Calculated properties

Formula, Space group, System, Theory, Remark, Result, experiment
EuCuSH, P4/nmm, -, DFT-HSE06, -, largest on-site spin moment 6.691 Bohr magnetons, -
CsOsF6, R-3m, +1% uniaxial strain along [1-100], DFT-HSE06, -, largest on-site spin moment 2.353 Bohr magnetons; elastic strain energy -0.040 meV per atom; uniaxial stress (tension positive) 0.189 GPa, -
C4H12Br4FeP, F-43m, +2% biaxial strain in the (001) plane, r2SCAN+D3(BJ), -, largest on-site spin moment 3.863 Bohr magnetons; elastic strain energy 0.588 meV per atom; average in-plane stress (tensile positive) 0.294 GPa, -
Cd2Mn2SeTe3, P3m1, -, PBEsol+SOC, -, largest on-site spin moment 4.347 Bohr magnetons; maximum magnitude of the site-projected orbital moment 0.022 Bohr magnetons, -
PdFeCl4, I-4, spins 90° spiral, DFT-HSE06, -, largest on-site spin moment 3.562 Bohr magnetons; energy referenced to the calculation started from parallel spins -2.257 meV per Fe atom, -
MnZnF4, P-1, -, SOGGA11, not the ground state, largest on-site spin moment 4.652 Bohr magnetons, -
NdBiTe, P4/nmm, -, DFT-PBEsol, -, largest on-site spin moment 3.039 Bohr magnetons, -
Ca2MnO3, Immm, +1.2% uniaxial strain along [010], OFR2, -, largest on-site spin moment 4.423 Bohr magnetons, -
FrCrS2, R-3m, spins tetrahedral, DFT-PBEsol, -, largest on-site spin moment 2.640 Bohr magnetons; energy relative to the ferromagnetically initialized state 64.76 meV per Cr atom, -
Ta2VO6, P42/mnm, +2% biaxial strain in the (100) plane, LAK, not the ground state, largest on-site spin moment 2.510 Bohr magnetons, -
LiMnAs, P4/nmm, -0.5% biaxial strain in the (100) plane, DFT-PBEsol, -, largest on-site spin moment 3.418 Bohr magnetons; elastic strain energy 0.366 meV per atom; average in-plane stress (tensile positive) -0.569 GPa, "unstrained LiMnAs (tetragonal, antiferromagnetic, P4/nmm): ordered moment 3.72 μB (for Mn, 1.6 K, neutron powder diffraction)"
BaLaNiSbO6, Cm, -, PBEsol+U, -, largest on-site spin moment 1.734 Bohr magnetons, -